Computed values

GeSi7 [R3m, #160], ε_biax = -0.75% in the (0001) plane by Tersoff (force field) -> volume per atom 20 A^3/atom
B20 CoSi [P2_13, #198], ε_biax = +1.2% in the (001) plane by GFN1-xTB (tight binding) -> volume per atom 12 A^3/atom
TiTaMo6 [P4/mmm], at 1.5 GPa by rSCAN -> volume per atom 16 A^3/atom
SnSi3 [P-4m2, #115], ε_biax = -3% in the (001) plane by r2SCAN -> volume per atom 23 A^3/atom
SbI3 [P63], -1.2% uniaxial strain along [11-20] by rev-vdW-DF2 -> volume per atom 41 A^3/atom [observed: unstrained SbI3 (R-3): volume = 42.20 Å³/atom (diffraction)]
AuCl [P6_3mc, #186] by PBEsol -> volume per atom 22 A^3/atom
Si3GeSn2 [P3m1, #156] by PBEsol -> volume per atom 25 A^3/atom
Pt4AgAuIn2 [P4/mmm, #123] by LDA -> volume per atom 16 A^3/atom
YSc4GaN6 [P4mm, #99], uniaxially strained by -2% along [001] by SevenNet-l3i5+D3(BJ) (machine-learned potential) -> volume per atom 12 A^3/atom
InPb2N [P6_3/mmc, #194] by PBE -> volume per atom 24 A^3/atom
YInN2 [R-3m], at 1.5 GPa by PBEsol -> volume per atom 13 A^3/atom
Cu2ZnCl6 [C2/m, #12] by PBE+D3(BJ) -> volume per atom 21 A^3/atom
PdNi [P-6m2, #187], ε_biax = +1.5% in the (10-10) plane by AM05 -> volume per atom 13 A^3/atom
Zn5HgSe6 [P3m1, #156] by Stillinger-Weber (force field) -> volume per atom 24 A^3/atom
LaCuNCl [R3m] by PBE -> volume per atom 23 A^3/atom
FeSeS [Pmn2_1, #31] by PBE -> volume per atom 15 A^3/atom
Ca2MgPbGe2 [P-4m2, #115], 33% unlike-species pairs, P-4m2 ordering by PBEsol -> volume per atom 28 A^3/atom
WMo3Se8 [Pmm2, #25] by PET-MAD-S 1.6+D3(BJ) (machine-learned potential) -> volume per atom 21 A^3/atom
TaNbCN [P3m1, #156], uniaxially strained by -0.5% along [1-100] by PBE -> volume per atom 11 A^3/atom
NbMo2N3 [P-6m2], -0.5% biaxial strain in the (10-10) plane by r2SCAN -> volume per atom 10 A^3/atom
NaAuF4 [I4/mcm, #140] by PBEsol -> volume per atom 14 A^3/atom [observed: volume = 13.90 Å³/atom (diffraction)]
SrZrPd4Si4 [P4mm] by MACE-MPA-0 (machine-learned potential) -> volume per atom 17 A^3/atom
Hf3SiO8 [Immm], Immm order by r2SCAN -> volume per atom 11 A^3/atom
GaBNP [P-6m2], +1% biaxial strain in the (0001) plane by LDA -> volume per atom 15 A^3/atom